| Crystal | Symmetry | System | Theory | Remark | Result | measured |
|---|---|---|---|---|---|---|
| AgCuS | Pnma | - | r²SCAN | - | formation energy from the elements -0.19 eV/atom | - |
| LiBiHf2O6 | R3 | Ni substituting for Li, 1 in 4 | BLYP | - | total spin moment ms of the cell 1.001 μB; largest atomic spin magnetic moment 1.021 μB | - |
| RuRh | R3̄m, No. 166 | - | PW91 | - | electronic density of states near the Fermi level (within about 0.2 eV) 0.990 states/eV per atom; Fermi velocity averaged over the Fermi surface 6.253 10⁵ m/s | - |
| pyrite-type PtSb2 | Pa-3 | Co substituting for Pt, 1 in 8 | GGA-PBEsol | - | energy of substitution 1.10 eV | - |
| LaTe3 | - | neutral La vacancy in a sheet, 32-atom cell | rev-vdW-DF2 | - | vacuum work function 5.47 eV | - |
| Ti2ZrCN2 | I4/mmm | (110) surface, 8.8 Å film | GGA-PBEsol | - | electronic density of states near the Fermi level (within about 0.2 eV) 0.294 states/eV per atom | - |
| fcc Ag | - | (111) slab, slab thickness = 4.8 Å | r2SCAN+rVV10 | doubtful | electronic density of states near the Fermi level (within about 0.2 eV) 0.288 states/eV per atom | - |
| Sc4InN5 | C2/m | - | GGA-PBEsol | - | reciprocal of the direction-averaged inverse hole effective mass 0.510 m_e; Hill-averaged shear modulus GH 140.6 GPa; isotropic Young's modulus in the Voigt–Reuss–Hill (VRH) scheme 343.4 GPa | - |
| WFeCo₂P₂ | Pmn2₁, No. 31 | - | GGA-PBEsol | - | electronic density of states near the Fermi level (within about 0.4 eV) 0.770 states/eV per atom; spin polarization P close to the Fermi level -7.84 %; largest atomic spin magnetic moment 1.727 μB | - |
| CdHg₃S₂Te₂ | Cmm2, No. 35 | - | DFT-LDA | - | formation energy from the elements -0.25 eV/atom | - |
| CdZnSiS4 | Imma | - | r²SCAN | - | conduction-band effective mass 0.52 m_e | - |
| NbWMoSi₆ | Fmm2, No. 42 | neutral oxygen in an interstitial position, supercell of 27 atoms | GGA-PBE | - | electronic density of states near the Fermi level (within about 0.4 eV) 0.259 states/eV per atom | - |
| HfSSe | Cm, No. 8 | atomically thin sheet, 2-layer | GGA-PBE | - | reciprocal of the direction-averaged inverse hole effective mass 0.200 m_e | - |
| BiSbTe₃ | Cm, No. 8 | atomically thin sheet, 2-layer | PBE+D3(BJ) | - | calculated band gap Eg 0.48 eV | - |
| PtTe | R3̄m, No. 166 | (112̄0) slab, slab thickness = 7.9 Å | GGA-PBE | - | vacuum work function 4.79 eV | - |
| HfSnS₄ | C2/m, No. 12 | atomically thin sheet, 2-layer | PBE+D3(BJ) | - | EA 6.20 eV | - |
| MnPtSb | F4̄3m, No. 216 | (110) slab, slab thickness = 11.0 Å | GGA-PBE | - | avg. NN distance rNN 2.641 Å; extent of the slab's atomic coordinates along the surface normal 9.195 Å; smallest interatomic separation 2.536 Å | - |
| brookite TiO₂ | - | (010) slab, slab thickness = 4.6 Å | GGA-PBEsol | - | valence band maximum below the vacuum level 8.10 eV | TiO2 (anatase, I41/amd): ionisation energy = 7.3 eV (valence band maximum relative to vacuum) |
| Ti₂Sn₂TeS₃Se₄ | - | atomically thin sheet | GGA-PBEsol | doubtful: it includes the strain energy of another functional's geometry | formation energy from the elements -0.67 eV/atom | - |
| fluorite-type CoSi₂ | - | silicon-site aluminum, 1 out of 16 | r2SCAN+rVV10+SOC | - | electronic density of states near the Fermi level (within about 0.4 eV) 0.368 states/eV per atom | - |
| GeSi₂C₂Sn | P3m1, No. 156 | - | PET-OMat-S (machine-learned potential) | - | formation energy from the elements 0.39 eV/atom | - |
| SrZnPF | - | slab cut parallel to the (100) plane, approximately 8 Å thick | GGA-PBE | - | valence band maximum below the vacuum level 3.87 eV | - |
| SnGeBi2Sb2Se8 | - | sheet | r²SCAN | doubtful | valence band maximum below the vacuum level 5.64 eV | - |
| Ti₃SnO₈ | P3m1, No. 156 | - | GGA-PBEsol | doubtful: the cell and its end members may not have kept one structure | ΔE_mix vs. P63/mmc TiO₂ and P63/mmc SnO₂ -15.03 meV/atom | - |
| Cs₂H₄AsPO₈ | Pm, No. 6 | - | GGA-PBEsol | - | calculated band gap Eg 4.10 eV | - |
| BaSrBiCl | P4/mmm, No. 123 | (110) slab, slab thickness = 13.2 Å | GGA-PBEsol | - | γ_surf 0.26 J/m^2 | - |
| ZrS₂ | - | atomically thin sheet | GGA-PBEsol | - | calculated band gap Eg 1.03 eV | - |
| cubic CsPbBr₃ | Pm3̄m, No. 221 | - | GGA-PBE | - | average volume per atom 43.4 Å³ per atom | volume = 40.45 Å³/atom (diffraction) |
| Ti₄CN | Cmmm, No. 65 | (100) slab, slab thickness = 7.1 Å | r²SCAN | doubtful: it includes the strain energy of another functional's geometry | γ_surf 2.79 J/m^2 | - |
| ordered Hf₀.₅Zr₀.₅O₂ | I4̄m2, No. 119 | - | MACE-MPA-0 (machine-learned potential) | - | formation energy from the elements -3.62 eV/atom | - |
| Ge2SSe | - | neutral Ge vacancy (next to 1 S and 2 Se) in a sheet, 32-atom cell | GGA-PBE | - | separation of the outermost nuclei along the surface normal 2.702 Å; mean outward relaxation of the nearest neighbours around the defect 0.181 Å; largest host-atom relaxation distance 0.280 Å | - |
| HfSeTe | P3m1, No. 156 | - | DFT-LDA | - | electronic density of states near the Fermi level (within about 0.2 eV) 0.237 states/eV per atom; Fermi velocity averaged over the Fermi surface 4.374 10⁵ m/s | - |